Calculated properties

| formula | space group | system | experiment | method | remark | result |
|---|---|---|---|---|---|---|
| Si3P4 | No. 220 | - | - | DFT (PBE) | doubtful | density of states within about 0.4 eV of the Fermi energy 0.256 states/eV per atom |
| Zr2SnHfO8 | No. 121 | - | - | PBEsol+U | - | computed lowest direct band-gap energy E_dir 3.642 eV |
| AlBNP | No. 187 | uniaxial [11-20] strain of -4.5% | - | PBE+D3(BJ) | - | strain-induced change in total energy 36.39 meV/atom; stress along the uniaxial loading direction (positive for tension) -18.67 GPa |
| ZnSiO3 | No. 72 | biaxially strained by +2% in the (100) plane | - | PBE0@PBE | - | computed lowest direct band-gap energy E_dir 6.238 eV |
| delta-MoN | No. 186 | uniaxial [0001] strain of +2.25% | unstrained MoN (hexagonal): density = 9.2 g/cm³ (298 K); unstrained MoN (hexagonal, N superlattice, P63mc): a = 5.725, c = 5.608 Å | DFT (PBE) | - | a-axis length 5.708 Å; c-axis length 5.800 Å; ρ 8.925 g cm⁻³; mean nearest-neighbour (NN) spacing 2.158 Å; minimum distance from N to its nearest neighbors 2.139 Å; distance from N to its farthest first-shell neighbor 2.253 Å |
| GeP | - | sheet, under an in-plane biaxial strain of +0.75% | - | PET-OMAD-S (machine-learned potential) | - | strain-induced change in total energy 0.870 meV/atom; average in-plane stress (tensile positive) 0.622 N/m |
| B2PAs | No. 6 | - | - | r2SCAN meta-GGA | - | a-axis length 5.708 Å; lattice parameter b 3.295 Å; c-axis length 8.071 Å; ρ 4.185 g cm⁻³; mean nearest-neighbour (NN) spacing 1.990 Å; lattice parameter β (conventional cell) 90.01 ° |
| ordered In0.5Ga0.5N | No. 156 | uniaxial [0001] strain of +1% | In0.5Ga0.5N (alloy, wurtzite, P63mc): band gap = 1.75 eV (film, 295 K, optical absorption) | DFT (PBE) | doubtful: the gap is so narrow that the bands may be crossed or inverted | computed lowest direct band-gap energy E_dir 0.071 eV |
| NbTi3O8 | No. 10 | biaxially strained by +2% in the (010) plane | - | rSCAN | doubtful | density of states within about 0.4 eV of the Fermi energy 0.289 states/eV per atom |
| Pb4SnS3Te2 | No. 107 | +2% [110] uniaxial strain, lateral dimensions fixed | - | r2SCAN meta-GGA | - | computed lowest direct band-gap energy E_dir 0.236 eV |
| CuSnO2 | No. 99 | biaxially strained by -2.4% in the (001) plane | - | rev-vdW-DF2 | doubtful | density of states within about 0.2 eV of the Fermi energy 0.241 states/eV per atom |
| Au2WS4 | No. 16 | - | - | PET-MAD-S 1.6 (machine-learned potential) | doubtful: it includes the strain energy of another functional's geometry | total energy with respect to the P-42m-ordered phase 57.98 meV/atom |